Simulation summary

According to PET-OMAD-S (machine-learned potential), hexagonal AlSn [P-6m2] (-3% [0001] uniaxial strain) has a volume of 24.0 Å³/atom.
According to LDA (VWN), tetragonal ordered LiCl0.8Br0.2 [I4/mmm] has a mean electron mass of 0.44 m_e.
In experiments on BN (hexagonal, AA' stacking, P63/mmc), the highest zone-centre phonon is 1367 cm⁻¹ (infrared spectroscopy). At the RPBE level, w-boron nitride [P63mc] (remark: without LO-TO splitting) shows a top optical phonon of 1115 cm-1.
According to GW (G0W0 from PBE), Ca2H2ClBr [P4mm] (-2% biaxial strain in the (001) plane) has a calculated smallest direct gap of 6.234 eV.
According to r2SCAN meta-GGA, Rb3NiCrO4 [Cmcm] has a largest spin moment on one atom of 2.900 μB.
At the MACE-MPA-0 (machine-learned potential) level, L12 yttrium trialuminide shows a volume of 19.4 Å³/atom.
According to DFT (PBEsol), Zr3MoN4 [Cmmm] (at 6 GPa) has a volume of 11.0 Å³/atom.
According to r2SCAN meta-GGA, tetragonal GdCr2Ge2 [I4/mmm] has a calculated band gap of 0.00 eV.